Computed values

| formula | symmetry | system | theory | remark | result | experiment |
|---|---|---|---|---|---|---|
| Si3CGe2 | P3m1 | neutral Ge vacancy (site 1 of 2), 24-atom cell, from the pure elements | LDA | - | formation energy 1.76 eV | - |
| monoclinic MgZnO2 | Pm | neutral vacancy on the zinc sublattice (V_Zn) (site 2 of 3), 24 atoms per supercell | r2SCAN | - | mean outward shift of the defect site's first shell of neighbours 0.213 Å; largest shift of a host atom 0.245 Å | - |
| WMoGeSi3 | Amm2 | (010) surface, 4.6 Å film | WC | - | density of states within about 0.2 eV of the Fermi level 0.652 states/eV per atom | - |
| Mg4SO3 | Pm-3m | - | PET-OMat-S (machine-learned potential) | doubtful: the cell and its end members may not have kept one structure | energy of mixing from MgO and MgS in the Fm-3m structure 313.8 meV/atom | - |
| CuGaI4 | C2/m | - | PBE+D3(BJ) | - | mean spacing of the layers 6.661 Å | - |
| trigonal Hf3CN2 | P-3m1 | neutral carbon-on-nitrogen antisite (C_N), in-plane biaxial strain of +0.8%, (0001) orientation (pseudocubic {111}), 24-atom simulation cell | PBE | - | density of states within about 0.4 eV of the Fermi level 0.255 states/eV per atom | - |
| tetragonal NiSb2O4 | P42/mbc | neutral vacancy on the oxygen sublattice (V_O) (next to 2 Ni and 1 Sb), 28 atoms per supercell | PBEsol | not the ground state; doubtful: the moment doesn't fit the electron count, so bands are partly filled on this k-mesh | net spin moment of the cell 7.72 μB; largest spin moment on one atom 1.509 μB | - |
| CuAlSSe | R3m | Pt substituting for Cu, 25% Pt | PBE | - | calculated gap between filled and empty levels 0.000 eV | - |
| rhombohedral InGa4N5 | R3m | zinc replacing gallium (Zn_Ga) (site 2 of 4), 1/12 substitution | PET-OMAD-S (machine-learned potential) | - | substitution energy 1.89 eV | - |
| monoclinic HfTiGe2Si2 | C2 | - | MACE-MPA-0 (machine-learned potential) | - | lowest optical phonon at the zone centre (negative if imaginary) 106.7 cm⁻¹ | - |
| C40 moly disilicide (0001) | - | 11.0 Å thick layer | r2SCAN | doubtful: it includes the strain energy of another functional's geometry | surface energy 2.12 J/m2 | - |
| trigonal WSSe | P-3m1 | two-dimensional structure, number of layers: 3 | PBEsol | - | hole mass (harmonic mean over directions) 0.652 m_e | - |
| Al3Ga5Te2Se2S4 | - | two-dimensional structure | PBE | doubtful | electron affinity 3.84 eV | - |
| orthorhombic Sr2PdO3 | Immm | neutral vacancy on the palladium sublattice (V_Pd), in-plane strain: +3.6% biaxial, plane: (001), cell size: 30 atoms, μi = μi(pure element) | SevenNet-l3i5 (machine-learned potential) | - | formation energy 1.28 eV | - |
| InAlN2 | R3m | (11-20) surface, 8.3 Å film | HSE06@PBE | - | ionization potential 5.91 eV | - |
| monoclinic Hg2Zn3S3Se2 | Cm | - | PET-OMat-S (machine-learned potential) | - | volume 24.1 Å³/atom | - |
| Cd5S3Se2 | R3m | (11-20) surface, 4.3 Å film | PBE | - | ionization potential 5.91 eV | - |
| trigonal Sn3SSe5 | P31m | - | PBE0@PBE | - | calculated smallest direct gap 2.422 eV | Sn3SSe5 (alloy, P-3m1): optical gap 1.41 eV (300 K, piezoreflectance) |
| cubic Ta6AuSb | Pm-3 | - | PBE | doubtful | density of states within about 0.4 eV of the Fermi level 1.099 states/eV per atom | - |
| rhombohedral SrAg4Sb2 | R-3m | cadmium replacing silver (Cd_Ag) (14-fold site), dopant: Cd, 25% | r2SCAN | - | density of states within about 0.4 eV of the Fermi level 0.219 states/eV per atom | - |
| TiSiC2 | P3m1 | neutral C-on-Si antisite (site 2 of 2), 32-atom cell | r2SCAN | - | mean outward shift of the defect site's first shell of neighbours -0.181 Å; largest shift of a host atom 0.193 Å | - |
| triclinic Ge6Si | P1 | antimony replacing germanium (Sb_Ge) (site 1 of 12), 1/24 substitution | PBEsol | - | lattice constant a 4.046 Å; lattice constant b 7.000 Å; lattice constant c 12.00 Å; mean distance from the doped site to its 4 nearest neighbours 2.629 Å; change in volume per atom 2.782 % | - |
| monoclinic Ge2SiC | Cm | neutral vacancy on the germanium sublattice (V_Ge) (next to 4 Ge), supercell size: 32 atoms, reference: pure elements | optB86b-vdW | doubtful: it includes the strain energy of another functional's geometry | formation energy 0.00 eV | - |
| Ag2ZnSiS4 | Pc | - | r2SCAN | - | mean distance from S to its nearest neighbour 2.135 Å | - |
| eta-AuSn4 (001) | Ccce | 6.6 Å thick layer | r²SCAN+rVV10 | - | work function 4.21 eV | - |
| orthorhombic TiMo | Cmmm | neutral vacancy on the molybdenum sublattice (V_Mo), 32 atoms per supercell | r2SCAN | - | density of states within about 0.4 eV of the Fermi level 1.138 states/eV per atom | - |
| Mg4CdO5 | I4/m | B substituting for Cd, 1 in 4 | r²SCAN+D3(BJ) | - | calculated widest gap near the Fermi level 2.458 eV; calculated gap between filled and empty levels 0.000 eV | - |
| BaCoNiAs2 | I-4m2 | (100) surface, 7.9 Å film | LDA | doubtful: it includes the strain energy of another functional's geometry | surface energy 1.04 J/m2 | - |
| trigonal Al8Se5S3 | P3m1 | neutral vacancy on the aluminum sublattice (V_Al) (site 5 of 8), 48 atoms per supercell | PBE+D3(BJ) | doubtful: the moment doesn't fit the electron count, so bands are partly filled on this k-mesh | net spin moment of the cell 0.625 μB; largest spin moment on one atom 0.029 μB | - |
| hexagonal NaHg2 (10-10) | P6/mmm | 9.0 Å thick layer | r2SCAN | - | density of states within about 0.2 eV of the Fermi level 0.350 states/eV per atom | - |
| RbCaF3 | Pm-3m | neutral F vacancy, 40-atom cell | PBEsol | - | net spin moment of the cell 1 μB; largest spin moment on one atom 0.026 μB | - |
| KRbAu2 | Fm-3m | (110) surface, 11.6 Å film | PBE | - | ionization potential 3.40 eV | - |